First-principles data

intermetallic MgTaRh₂ (space group P4/mmm) was studied in OFR2, where its DOS near EF (about ±0.2 eV) equals 0.729 states/eV per atom and its average electron speed at the Fermi level equals 3.798 10⁵ m/s.
Measurements on BaMnGe (P4/nmm) at ambient pressure find an ordered moment of 3.7 μB (powder, for Mn, neutron diffraction). the barium manganese germanide BaMnGe (space group P4/nmm) (at p = 1 GPa) was studied in PBEsol, where its DOS near EF (about ±0.2 eV) equals 0.863 states/eV per atom, its spin polarization near the Fermi level equals -38.60 % and its largest local spin magnetic moment μ_spin equals 2.337 μ_B.
Within r2SCAN, intermetallic Au₂Al₃ (space group P3̄m1) is found to have a DOS near EF (about ±0.2 eV) of 0.259 states/eV per atom, an intraband plasma frequency ωp (isotropic average) of 6.841 eV, a bare in-plane plasma frequency ωp,ab of 7.107 eV, an intraband plasma frequency ωp (E ∥ c) of 6.275 eV, a (ρλ)_avg over directions of 11.80 10⁻¹⁶ Ω m² and an ab-plane ρ × λ of 11.10 10⁻¹⁶ Ω m².
Within PBEsol+SOC, intermetallic YTiHfIr₂ (space group I4̄m2) (at the lattice parameters of YTiNbIr₂) is found to have a DOS near EF (about ±0.2 eV) of 0.814 states/eV per atom.
PdPtAuCu2 (space group Cm) was studied in PBEsol, where its DOS near EF (about ±0.2 eV) equals 0.459 states/eV per atom.
Within r2SCAN, intermetallic HfPd₅Zn (space group P4/mmm) (at the lattice parameters of NbPd₅Zn) is found to have a DOS near EF (about ±0.2 eV) of 0.423 states/eV per atom.
Within HISS, InAlLa₂Sr₄O₂ (space group I4/mmm) is found to have a DOS near EF (about ±0.2 eV) of 0.108 states/eV per atom.
Within r2SCAN, intermetallic WRh₂Al (space group P4/mmm) is found to have a DOS near EF (about ±0.2 eV) of 0.274 states/eV per atom, an average electron speed at the Fermi level of 6.694 10⁵ m/s, an isotropic shear modulus μ (Hill approximation) of 150.0 GPa, a Hill-averaged Young's modulus of 378.2 GPa, an elastic tensor component C11 of 510.8 GPa and an elastic tensor component C12 of 108.6 GPa.
Within vdW-DF2, intermetallic HfAu₅Al₄ (space group P4/mmm) is found to have a DOS near EF (about ±0.2 eV) of 0.513 states/eV per atom.
intermetallic IrPt (space group R3̄m) (at the lattice parameters of IrRh) was studied in PBEsol, where its DOS near EF (about ±0.2 eV) equals 1.240 states/eV per atom, its average electron speed at the Fermi level equals 5.170 10⁵ m/s, its intraband plasma frequency ωp (isotropic average) equals 8.917 eV, its bare in-plane plasma frequency ωp,ab equals 8.732 eV, its intraband plasma frequency ωp (E ∥ c) equals 9.276 eV and its (ρλ)_avg over directions equals 4.040 10⁻¹⁶ Ω m².
intermetallic Mo₃Zn (space group Pm3̄n) was studied in LDA (remark: doubtful: the average over energy may be far from the value at the Fermi level itself, and can even change the other way), where its DOS near EF (about ±0.2 eV) equals 0.659 states/eV per atom.
Within HSE06, intermetallic TiTa₄ (space group R3̄m) is found to have a DOS near EF (about ±0.2 eV) of 1.065 states/eV per atom.
Within PBEsol, the mercury gold bismuth arsenide HgAuBi₂As₂ (space group Pm) (remark: doubtful) is found to have a DOS near EF (about ±0.2 eV) of 0.374 states/eV per atom.
Within r2SCAN, Ti₄PAsBiSb (space group P2/m) (+3% (001) biaxial strain) is found to have a DOS near EF (about ±0.2 eV) of 0.615 states/eV per atom, a strain energy per atom of 16.86 meV atom⁻¹ and a mean in-plane stress (negative in compression) of 4.598 GPa.
Within WC, the platinum telluride PtTe₅ (space group Cmmm) (at p = 1.5 GPa) is found to have a DOS near EF (about ±0.2 eV) of 0.331 states/eV per atom.
Within r2SCAN+SOC, the yttrium aluminum silicide Y₂AlSi₂ (space group Immm) is found to have a DOS near EF (about ±0.2 eV) of 0.448 states/eV per atom.
the aluminum antimonide AlSb (space group P6₃/mmc) (+1% (0001) biaxial strain) was studied in HSE06, where its DOS near EF (about ±0.2 eV) equals 0.277 states/eV per atom, its average electron speed at the Fermi level equals 8.850 10⁵ m/s and its mean in-plane stress (negative in compression) equals 1.037 GPa.
Si3Al5 (space group Cmmm) (on the lattice of Ga3Al5) was studied in r2SCAN, where its DOS near EF (about ±0.2 eV) equals 0.399 states/eV per atom.
the lanthanum rhodium phosphide LaRh₂P₂ (space group I4/mmm) was studied in PBEsol, where its DOS near EF (about ±0.2 eV) equals 0.747 states/eV per atom, its isotropic shear modulus μ (Hill approximation) equals 41.33 GPa, its Hill-averaged Young's modulus equals 109.6 GPa, its elastic tensor component C11 equals 248.8 GPa, its elastic tensor component C12 equals 106.0 GPa and its elastic tensor component C13 equals 89.58 GPa.
the rubidium mercury fluoride Rb₂HgF₅ (space group P4/mmm) was studied in HSE12, where its DOS near EF (about ±0.2 eV) equals 0.471 states/eV per atom, its elastic tensor component C11 equals 23.58 GPa, its elastic tensor component C12 equals 8.47 GPa, its elastic tensor component C13 equals 8.80 GPa, its elastic tensor component C33 equals 68.97 GPa and its elastic tensor component C44 equals -1.34 GPa.
intermetallic Ti₃Cu₂Zn (space group P4/mmm) was studied in r2SCAN, where its DOS near EF (about ±0.2 eV) equals 0.624 states/eV per atom, its spin polarization near the Fermi level equals -7.67 % and its largest local spin magnetic moment μ_spin equals 0.711 μ_B.
Within vdW-DF-cx, YFe2SiP (space group I4mm) is found to have a DOS near EF (about ±0.2 eV) of 0.525 states/eV per atom.
Within OFR2, intermetallic CdRhPdZn (space group F4̄3m) is found to have a DOS near EF (about ±0.2 eV) of 0.237 states/eV per atom and an average electron speed at the Fermi level of 7.574 10⁵ m/s.
Sc6Sn2N (space group Fm-3m) was studied in LAK, where its DOS near EF (about ±0.2 eV) equals 1.090 states/eV per atom.
Within PBEsol, the calcium yttrium antimonide CaYSb (space group P4/nmm) is found to have a DOS near EF (about ±0.2 eV) of 1.066 states/eV per atom, an isotropic shear modulus μ (Hill approximation) of 30.32 GPa, a Hill-averaged Young's modulus of 75.04 GPa, an elastic tensor component C11 of 80.95 GPa, an elastic tensor component C12 of 26.62 GPa and an elastic tensor component C13 of 27.64 GPa.
the platinum silicide PtSi₂ (space group Pnnm) was studied in LAK, where its DOS near EF (about ±0.2 eV) equals 0.301 states/eV per atom.
SiSn (space group R-3m) (+1% uniaxial strain along [0001]) was studied in OFR2, where its DOS near EF (about ±0.2 eV) equals 0.218 states/eV per atom, its average electron speed at the Fermi level equals 4.558 10⁵ m/s, its strain energy per atom equals 0.611 meV atom⁻¹ and its uniaxial stress (tension positive) equals 1.093 GPa.
intermetallic RuNiZn₂ (space group P4/mmm) was studied in r2SCAN, where its DOS near EF (about ±0.2 eV) equals 0.938 states/eV per atom and its average electron speed at the Fermi level equals 3.151 10⁵ m/s.
intermetallic Ir₇Ga (space group Fm3̄m) was studied in OFR2, where its DOS near EF (about ±0.2 eV) equals 0.807 states/eV per atom.
TiAg2Ga (space group P63/mmc) was studied in r2SCAN+SOC, where its DOS near EF (about ±0.2 eV) equals 0.634 states/eV per atom.
Within r2SCAN+rVV10, the palladium indium phosphide Pd₅InP (space group P4/mmm) is found to have a DOS near EF (about ±0.2 eV) of 0.148 states/eV per atom.
In experiments on CoSi2 (Fm-3m), the plasma energy is 5.8 eV (optical). CaF2-type CoSi₂ was studied in r2SCAN, where its DOS near EF (about ±0.2 eV) equals 0.325 states/eV per atom, its average electron speed at the Fermi level equals 7.856 10⁵ m/s, its intraband plasma frequency ωp (isotropic average) equals 6.533 eV and its (ρλ)_avg over directions equals 9.397 10⁻¹⁶ Ω m².